Simulation summary

siderite (ferrous carbonate) (space group R-3c) by vdW-DF3-opt2 => unit-cell parameter a 4.682 Å, c lattice constant 15.065 Å [measured: a = 4.689, c = 15.373 Å (siderite, calcite type)]
rhombohedral BiFeO3 (space group R3c) by PBE+D3 => elastic stiffness constant C33 137 GPa, elastic stiffness constant C44 34.7 GPa, elastic stiffness constant C66 43.7 GPa [measured: C44 40 GPa (by acoustic pump-probe spectroscopy, on a single crystal)]
double perovskite Ca2AlNbO6 by PBE0 => static dielectric constant ε0 24.5 [measured: static permittivity 27 (ceramic, at 7.02 GHz)]
chalcopyrite ZGP by GGA-PBEsol (remark: without LO-TO splitting) => maximum zone-center phonon frequency (no LO-TO splitting) 386 cm-1 [measured: highest zone-centre phonon 399 cm⁻¹ (optical phonon spectroscopy)]
titanium trisulfide (space group P21/m), at the r2SCAN+rVV10 geometry by DD-r²SCANH => calculated direct band gap 1.11 eV [measured: band gap 1.3 eV]
Cs2MgGe3Se8 (space group P212121) by r²SCAN => cell volume per atom 32.7 Å³/atom [measured: volume 30.95 Å³/atom (293 K, diffraction)]
Rh2TiSn (space group I4/mmm) by HSE06+D3 => cell volume per atom 14.7 Å³/atom
olivine lithium nickel phosphate by revPBE => cell volume per atom 10.4 Å³/atom [measured: volume 9.81 Å³/atom (diffraction)]
α-lithium metaborate by revPBE+D3 => unit-cell parameter a 5.918 Å, b lattice parameter 4.381 Å, c lattice constant 6.262 Å, angle between the a and c axes 117.51 degrees [measured: a = 5.853, b = 4.346 Å (monoclinic, infinite BO2 chains, single crystal, P2_1/c setting, single-crystal XRD, on the paper's own axes)]
LiTi2O4 spinel by BEEF-vdW => enthalpy of formation -2.87 eV atom⁻¹
grossite CA2 by DFT-LDA => cell volume per atom 12.1 Å³/atom [measured: volume 12.43 Å³/atom (diffraction)]
1T-ZrSe2 (space group P-3m1) by rVV10 (remark: without LO-TO splitting) => maximum zone-center phonon frequency (no LO-TO splitting) 234 cm-1
δ-molybdenum mononitride (space group P63mc) by rVV10 => cell volume per atom 10.4 Å³/atom [measured: volume 10.01 Å³/atom (diffraction)]
Bi4GeTe7 (space group P-3m1) by vdW-DF-cx => cell volume per atom 32.5 Å³/atom
LiInS2 (space group Pna21), on the r2SCAN structure by G₀W₀@PBE => calculated energy gap 3.63 eV [measured: band gap 3.72 eV (orthorhombic wurtzite-type (beta-NaFeO2 type), single crystal, 80 K, optical absorption edge)]
PrPt (space group Pnma) by optB88-vdW => unit-cell parameter a 7.400 Å, b lattice parameter 4.633 Å, c lattice constant 5.772 Å
D022 VAl3 (space group I4/mmm) by LAK => cell volume per atom 14.6 Å³/atom
PtCu3 (space group Pm-3m) by GGA-PBEsol => enthalpy of formation -0.13 eV atom⁻¹ [measured: formation enthalpy -43.19 kJ/mol (powder, direct synthesis calorimetry)]
geversite (platinum diantimonide) by HSEsol => calculated energy gap 0.12 eV [measured: band gap 0.11 eV (single crystal, thermal gap, from intrinsic region 120-300 K, resistivity vs temperature)]
spinel iron(II) chromite by HSE => Fe spin moment 3.33 Bohr magnetons, Cr spin moment 2.47 Bohr magnetons
rubidium tetrachlorocuprate (space group Cmce) by r²SCAN+D3 => elastic stiffness constant C33 33.5 GPa, elastic stiffness constant C44 15.2 GPa, elastic stiffness constant C66 4.6 GPa
GdPt (space group Pnma) by r²SCAN => unit-cell parameter a 7.170 Å, b lattice parameter 4.497 Å, c lattice constant 5.604 Å [measured: a = 7.164, b = 4.458, c = 5.574 Å (diffraction, on the paper's own axes)]
antifluorite rubidium sulphide by PET-OMATPES (a learned potential that was trained on r²SCAN), at its own relaxed structure and not DFT's => enthalpy of formation -1.28 eV atom⁻¹ [measured: formation enthalpy -1.2 eV/atom (298 K)]
Ta5Ge3 (space group I4/mcm) by r²SCANh => enthalpy of formation -0.47 eV atom⁻¹
CsCl-type LuIr by GGA-PBE => enthalpy of formation -0.89 eV atom⁻¹ [measured: formation enthalpy -171 kJ/mol (298 K, high temperature calorimetry)]
lithium tetrahydroborate (space group Pnma) by rev-vdW-DF2 => calculated energy gap 6.90 eV
ferrous metasilicate (space group Pbca) by r²SCAN+U, at 300 K with vibrations => cell volume per atom 11.2 Å³/atom [measured: volume 10.94 Å³/atom (diffraction)]
Mn3B4 (space group Immm) by GGA-PBEsol => net magnetization 0.28 μB per atom
tin selenohypodiphosphate (space group P21/c) by vdW-DF3-opt2 => unit-cell parameter a 6.909 Å, b lattice parameter 7.641 Å, c lattice constant 11.620 Å, angle between the a and c axes 124.61 degrees [measured: a = 6.808, b = 7.682, c = 11.667 Å (single crystal, 293 K, single-crystal X-ray diffraction, on the paper's own axes)]
hafnium tin carbide MAX phase by PBE0 => enthalpy of formation -0.83 eV atom⁻¹
lithium hydroxide (space group P4/nmm) by HSE06+D3 => cell volume per atom 8.2 Å³/atom [measured: volume 9.08 Å³/atom (diffraction)]
K2Ca(CO3)2 (space group R-3m) by revPBE, Reuss's bound, as under hydrostatic pressure => bulk elastic modulus 23 GPa [measured: bulk modulus 48.8 GPa (single crystal, 298 K, single-crystal synchrotron XRD in helium to 6 GPa)]